First-principles data

Formula	Symmetry	System	Theory	Remark	Result	measured
GeSi3O8	Immm	+2.25% shear strain between [010] and [100]	PBEsol	-	elastic strain energy 2.956 meV/atom; shearing stress 5.069 GPa	-
chalcopyrite zinc germanium phosphide	I-42d	+1% uniaxial deformation along [001]	PBEsol	-	conduction-band effective mass 0.35 mₑ	-
InGaAs<sub>2</sub>	R-3m	+0.8% (0001) biaxial strain	PBE	-	D(E) averaged from about 0.2 eV below to about 0.2 eV above E<sub>F</sub> 0.568 states/eV per atom; Fermi velocity averaged over the Fermi surface 7.531 10⁵ m/s; elastic strain energy 0.348 meV/atom; direction-averaged in-plane stress σ<sub>ip</sub> (positive for tension) 0.519 GPa	-
SnPtS<sub>4</sub>	P-3m1	+2% (0001) biaxial strain	GW (G0W0@PBE)	-	calculated lowest direct bandgap 1.779 eV	-
Sr<sub>2</sub>PbSnO<sub>6</sub>	Fm-3m	-	HSE06	-	calculated bandgap energy 1.31 eV	-
2H-tin disulfide	-	-2.4% (0001) biaxial strain	PBE+D3(BJ)	-	ε<sub>zz</sub> (z normal to the (0001) plane) 1.979 %	-
Ba2CoMoO6	Fm-3m	-	PBE	-	magnetization M 0.30 Bohr magnetons per atom	-
HfRu<sub>2</sub>NiSi<sub>4</sub>	Pm	-	PBEsol	-	D(E) averaged from about 0.2 eV below to about 0.2 eV above E<sub>F</sub> 0.328 states/eV per atom	-
ScInGa<sub>2</sub>O<sub>6</sub>	R3	-	PBEsol	-	a-axis length 5.221 angstrom; cell parameter along the c axis 13.79 angstrom; ρ 6.051 g/cm3; average distance from each atom to its closest neighbor 1.970 angstrom; shortest O–neighbor distance in the first coordination shell 1.939 angstrom; longest O bond length in the first coordination shell 2.249 angstrom	-
SnSi7C8	P3m1	-2.4% biaxial strain in the (0001) plane	HSEsol	-	calculated lowest direct bandgap 2.967 eV	-
Fe<sub>2</sub>Co<sub>3</sub>Ni<sub>3</sub>	P-4m2	-1% (001) biaxial strain	PET-OMat-S (machine-learned potential)	-	elastic strain energy 1.318 meV/atom; direction-averaged in-plane stress σ<sub>ip</sub> (positive for tension) -1.960 GPa	-
Cr<sub>3</sub>ReSi<sub>4</sub>	R3	-	LAK	-	D(E) averaged from about 0.2 eV below to about 0.2 eV above E<sub>F</sub> 0.477 states/eV per atom; spin polarization near the Fermi level 32.76 %	-
m-hafnium oxide	-	+1% (001) biaxial strain	PBEsol	-	calculated bandgap energy 3.85 eV	unstrained HfO2 (monoclinic, P21/c): band gap = 6.0 eV (approximate)
Pb<sub>2</sub>HfTiO<sub>6</sub>	P2<sub>1</sub>/c	-	PBE	doubtful: it includes the strain energy of another functional's geometry	E<sub>form</sub> -2.44 eV atom⁻¹	-
FeCoNi	P3m1	+2.4% shear strain between [0001] and [1-100]	PBE	-	average distance from each atom to its closest neighbor 2.498 angstrom; shortest Ni–neighbor distance in the first coordination shell 2.498 angstrom; longest Ni bond length in the first coordination shell 2.528 angstrom	-
In6PAs3Sb2	P3m1	-1.2% biaxial strain in the (0001) plane	PBE	-	elastic strain energy 3.233 meV/atom; direction-averaged in-plane stress σ<sub>ip</sub> (positive for tension) -1.213 GPa	-
Ga<sub>3</sub>AlN<sub>4</sub>	P-43m	+2% (110) biaxial strain	PBE	-	elastic strain energy 11.21 meV/atom; direction-averaged in-plane stress σ<sub>ip</sub> (positive for tension) 7.547 GPa	-
HgSnBi<sub>2</sub>	R3m	-	r2SCAN+rVV10	-	D(E) averaged from about 0.2 eV below to about 0.2 eV above E<sub>F</sub> 0.222 states/eV per atom; Fermi velocity averaged over the Fermi surface 5.495 10⁵ m/s	-
VMn5Co4	P4/mmm	-	PET-OMat-S (machine-learned potential)	-	isotropic shear modulus μ (Hill approximation) 83.26 GPa; isotropic Young's modulus in the Voigt–Reuss–Hill (VRH) scheme 215.0 GPa; C<sub>11</sub> 254.5 GPa; C<sub>12</sub> 125.3 GPa; C<sub>13</sub> 128.7 GPa; C<sub>33</sub> 268.0 GPa	-
Zn3CTe	Pmmm	-	PBEsol	-	D(E) averaged from about 0.2 eV below to about 0.2 eV above E<sub>F</sub> 0.219 states/eV per atom	-
ZrFeAuIn	P4mm	-	PBEsol	doubtful: it includes the strain energy of another functional's geometry	E<sub>form</sub> -0.21 eV atom⁻¹	-
2H-silicon carbide	P6<sub>3</sub>mc	+1.2% uniaxial deformation along [1-100]	EDIP (force field)	-	atomic volume 10.4 A^3/atom	unstrained SiC (P63mc): volume = 10.34 Å³/atom (diffraction)
BSb	P-6m2	-	LDA	without LO-TO splitting	highest optical phonon frequency at Γ 734 1/cm	-
YScSi<sub>2</sub>O<sub>7</sub>	C2/m	ordered C2 structure with 67% unlike-atom pairs	r2SCAN	-	total energy with respect to the C2 configuration with 100% unlike-atom pairs 0.974 meV/atom	-